Calculated properties

Calculations on orthorhombic BeZn₃S₂Se₂ (space group Cmm2) (-1% biaxial strain in the (001) plane) with r²SCAN yield a lattice constant a of 7.539 Å, a lattice constant b of 7.583 Å, a lattice constant c of 5.456 Å, a density of 4.549 g/cm³, a mean distance to the nearest neighbour of 2.247 Å and a shortest distance from Be to its first shell of neighbours of 2.149 Å. With HSE06, we obtain for GaAl2NP2 (space group P3m1) (-1% biaxial strain in the (0001) plane) a lattice constant a of 3.564 Å, a density of 3.330 g/cm³, a mean distance to the nearest neighbour of 2.141 Å, a shortest distance from Ga to its first shell of neighbours of 1.967 Å and a longest distance from Ga to its first shell of neighbours of 1.967 Å. With r2SCAN+D3(BJ), we obtain for ZnPS3 (space group C2/m) a lattice constant a of 5.936 Å, a lattice constant b of 10.28 Å, a lattice constant c of 6.732 Å, a density of 3.254 g/cm³, a mean distance to the nearest neighbour of 2.131 Å and a β of the conventional cell of 107.0 °. Experiment gives it a = 5.958, b = 10.325, c = 6.765 Å (monoclinic layered, single crystal, single-crystal XRD, on the paper's own axes) and a density of 3.207 g/cm³ (monoclinic, calculated from lattice parameters, X-ray). Calculations on Sn2GeSi (space group Pmm2) (+0.75% biaxial strain in the (001) plane) with r²SCAN yield a lattice constant a of 4.274 Å, a lattice constant b of 4.330 Å, a lattice constant c of 6.079 Å, a density of 4.991 g/cm³, a mean distance to the nearest neighbour of 2.568 Å and a shortest distance from Sn to its first shell of neighbours of 2.617 Å. With r²SCAN, we obtain for trigonal magnesium antimonide (space group P3̄m1) (+1% uniaxial strain along [0001]) a lattice constant a of 4.559 Å, a lattice constant c of 7.317 Å, a density of 3.989 g/cm³, a mean distance to the nearest neighbour of 2.881 Å, a shortest distance from Sb to its first shell of neighbours of 2.821 Å and a longest distance from Sb to its first shell of neighbours of 3.120 Å. Experimentally, unstrained Mg3Sb2 (D5_2, P-3m1) has a = 4.573, c = 7.229 Å. Experimentally, unstrained Mg3Sb2 (P-3m1) has a density of 4.088 g/cm³ (298 K). Calculations on tetragonal indium(III) phosphide (space group I4/m) (at 0.5 GPa) with GGA-PBEsol yield a lattice constant a of 10.19 Å, a lattice constant c of 3.238 Å, a density of 5.765 g/cm³, a mean distance to the nearest neighbour of 2.564 Å, a shortest distance from In to its first shell of neighbours of 2.880 Å and a longest distance from In to its first shell of neighbours of 3.238 Å. As measured, InP (F-43m) at ambient pressure has a density of 4.79 g/cm³ (300 K). With r²SCAN, we obtain for monoclinic scandium tantalate (space group C2/c) a lattice constant a of 6.764 Å, a lattice constant b of 10.61 Å, a lattice constant c of 4.931 Å, a density of 7.294 g/cm³, a mean distance to the nearest neighbour of 1.938 Å and a β of the conventional cell of 131.7 °. Calculations on hexagonal SrAg₄Zn (space group P6̄m2) with r²SCAN yield a lattice constant a of 5.764 Å, a lattice constant c of 4.397 Å, a density of 7.672 g/cm³, a mean distance to the nearest neighbour of 2.843 Å and a mean distance from Zn to its 6 nearest neighbours of 2.739 Å. Calculations on hexagonal KGaSi (space group P6₃/mmc) with r²SCAN yield a lattice constant a of 4.150 Å, a lattice constant c of 10.87 Å, a density of 2.805 g/cm³ and a mean distance to the nearest neighbour of 2.805 Å. Calculations on tetragonal CdHg₂SeTe₂ (space group I4̄m2) with r²SCAN yield a lattice constant a of 4.579 Å, a lattice constant c of 19.12 Å, a density of 7.024 g/cm³ and a mean distance to the nearest neighbour of 2.771 Å. Calculations on rhombohedral AlZn₃ (space group R3̄m) with r²SCAN yield a lattice constant a of 5.583 Å, a lattice constant c of 6.611 Å, a density of 6.229 g/cm³, a mean distance to the nearest neighbour of 2.730 Å, a shortest distance from Zn to its first shell of neighbours of 2.730 Å and a longest distance from Zn to its first shell of neighbours of 2.791 Å. Calculations on Ca4AsP11 (space group P1) (+1% biaxial strain in the (100) plane) with r²SCAN yield a lattice constant a of 5.877 Å, a lattice constant b of 7.890 Å, a lattice constant c of 8.429 Å, a density of 2.626 g/cm³, a mean distance to the nearest neighbour of 2.383 Å and a shortest distance from Ca to its first shell of neighbours of 2.904 Å. With rVV10, we obtain for hexagonal HgP₂ (space group P6₃/mmc) (at 8 GPa) a lattice constant a of 3.248 Å, a lattice constant c of 12.83 Å, a density of 7.440 g/cm³, a mean distance to the nearest neighbour of 2.562 Å, a shortest distance from P to its first shell of neighbours of 2.244 Å and a longest distance from P to its first shell of neighbours of 2.244 Å. Calculations on hexagonal Zr₆NiGa₂ (space group P6̄2m) (at 4 GPa) with r²SCAN yield a lattice constant a of 7.739 Å, a lattice constant c of 3.346 Å, a density of 7.133 g/cm³, a mean distance to the nearest neighbour of 2.751 Å, a shortest distance from Zr to its first shell of neighbours of 2.581 Å and a longest distance from Zr to its first shell of neighbours of 3.346 Å. With r²SCAN, we obtain for triclinic AgMnInTe₃ (space group P1) (+3% biaxial strain in the (100) plane) a lattice constant a of 4.454 Å, a lattice constant b of 6.638 Å, a lattice constant c of 8.093 Å, a density of 5.385 g/cm³, a mean distance to the nearest neighbour of 2.767 Å and a shortest distance from Ag to its first shell of neighbours of 2.806 Å. With r²SCAN, we obtain for B2 CoGa (at 3 GPa) a lattice constant a of 2.830 Å, a density of 9.424 g/cm³, a mean distance to the nearest neighbour of 2.451 Å, a shortest distance from Co to its first shell of neighbours of 2.451 Å, a longest distance from Co to its first shell of neighbours of 2.451 Å and a change in volume of -1.434 %. Measurements on CoGa (CsCl (B2) type, Pm-3m) at ambient pressure find a = 2.87 Å. With r²SCAN, we obtain for tetragonal iron palladium (space group I4₁/amd) (+0.5% biaxial strain in the (001) plane) a lattice constant a of 3.778 Å, a lattice constant c of 7.737 Å, a density of 9.761 g/cm³, a mean distance to the nearest neighbour of 2.671 Å, a shortest distance from Fe to its first shell of neighbours of 2.671 Å and a longest distance from Fe to its first shell of neighbours of 2.704 Å. With HSE06, we obtain for monoclinic Rb₄H₄TeS₃ (space group Cm) a lattice constant a of 14.83 Å, a lattice constant b of 5.451 Å, a lattice constant c of 9.765 Å, a density of 2.948 g/cm³, a mean distance to the nearest neighbour of 2.010 Å and a β of the conventional cell of 125.6 °. With r²SCAN, we obtain for MnCuGa (space group P63/mmc) (+1.6% biaxial strain in the (11-20) plane) a lattice constant a of 4.202 Å, a lattice constant c of 5.515 Å, a density of 7.508 g/cm³, a mean distance to the nearest neighbour of 2.522 Å, a shortest distance from Cu to its first shell of neighbours of 2.404 Å and a longest distance from Cu to its first shell of neighbours of 2.816 Å. Calculations on orthorhombic MgZn₂SSe₂ (space group Imm2) with r²SCAN yield a lattice constant a of 3.992 Å, a lattice constant b of 4.011 Å, a lattice constant c of 17.01 Å, a density of 4.208 g/cm³ and a mean distance to the nearest neighbour of 2.425 Å. Calculations on triclinic vanadia (space group P1̄) with r²SCAN yield a lattice constant a of 4.330 Å, a lattice constant b of 6.520 Å, a lattice constant c of 6.667 Å, a density of 3.319 g/cm³, a mean distance to the nearest neighbour of 1.664 Å and a shortest distance from O to its first shell of neighbours of 1.575 Å. In the lab, V2O5 (orthorhombic, Pmmn) shows a density of 3.35 g/cm³ (theoretical density). Calculations on monoclinic CoPtCu₁₀ (space group C2/m) (at 3 GPa) with r²SCAN yield a lattice constant a of 7.283 Å, a lattice constant b of 7.201 Å, a lattice constant c of 5.639 Å, a density of 10.55 g/cm³, a mean distance to the nearest neighbour of 2.508 Å and a shortest distance from Pt to its first shell of neighbours of 2.561 Å. With r²SCAN, we obtain for BaVN3 (space group Cmcm) (at 16 GPa) a lattice constant a of 4.144 Å, a lattice constant b of 12.00 Å, a lattice constant c of 5.506 Å, a density of 5.585 g/cm³, a mean distance to the nearest neighbour of 1.773 Å and a shortest distance from Ba to its first shell of neighbours of 2.703 Å. With GGA-PBEsol, we obtain for CuGaO2 (space group Pna21) a lattice constant a of 5.338 Å, a lattice constant b of 6.444 Å, a lattice constant c of 5.423 Å, a density of 5.884 g/cm³ and a mean distance to the nearest neighbour of 1.877 Å. As measured, it has a = 5.46, b = 6.61, c = 5.274 Å (293 K, diffraction, on the paper's own axes). As measured, CuGaO2 (R-3m) has a density of 6.034 g/cm³ (X-ray).